DFT results

[hybrid DFT (HSE06)] wurtzite zinc(II) selenide (P6_3mc, no. 186), W on the Zn site, on 1 of 18 sublattice sites (remark: doubtful): calculated widest gap near the Fermi level = 0.626 eV; vs experimental value: undoped ZnSe (wurtzite, P63mc): band gap = 2.8 eV (300 K, direct)
[HISS] tetragonal Bi2MgO6 (P4_2/mnm, no. 136), Sb on the Bi site, doped with 6.25% antimony (remark: doubtful: the cell isn't fully relaxed): calculated widest gap near the Fermi level = 2.405 eV, calculated gap between filled and empty levels = 2.405 eV; vs experimental value: Bi2MgO6 (P42/mnm): band gap = 1.8 eV (approximate, n-type conducting)
[hybrid DFT (HSE06)] CaFAt, sheet: calculated widest gap near the Fermi level = 4.135 eV, calculated gap between filled and empty levels = 4.135 eV
[LC-ωPBE] rhombohedral BiScMg2O6 (R3, no. 146), Sb on the Bi site, on 1 of 4 sublattice sites: calculated widest gap near the Fermi level = 9.709 eV, calculated gap between filled and empty levels = 9.709 eV
[SCAN] orthorhombic hafnium titanate (HfTiO4) (Pnc2, no. 30), neutral Hf-on-Ti antisite, cell size N_atoms = 24: calculated widest gap near the Fermi level = 3.824 eV, calculated gap between filled and empty levels = 3.824 eV; vs experimental value: HfTiO4 (orthorhombic, Pbcn): optical gap = 3.42 eV (film, annealed, indirect allowed transition, XPS Hf:Ti 0.38:0.62, optical absorption)
[hybrid DFT (HSE06)] monoclinic Pb2SSe (Pm, no. 6), P on the S site (site 1 of 3), on 1 of 12 sublattice sites: calculated widest gap near the Fermi level = 0.681 eV, calculated gap between filled and empty levels = 0.000 eV; vs experimental value: undoped PbS0.5Se0.5 (alloy, Fm-3m): band gap = 0.33 eV (300 K)
[HSE06+D3] orthorhombic selenium(IV) oxide (SeO2) (P2_12_12_1, no. 19), S on the Se site, on 1 of 8 sublattice sites: calculated widest gap near the Fermi level = 4.563 eV, calculated gap between filled and empty levels = 4.563 eV
[hybrid DFT (HSE06)] MgZn5S5Te (P3m1), Br substituting for S (site 5 of 5), 1 in 15: calculated widest gap near the Fermi level = 0.846 eV, calculated gap between filled and empty levels = 0.000 eV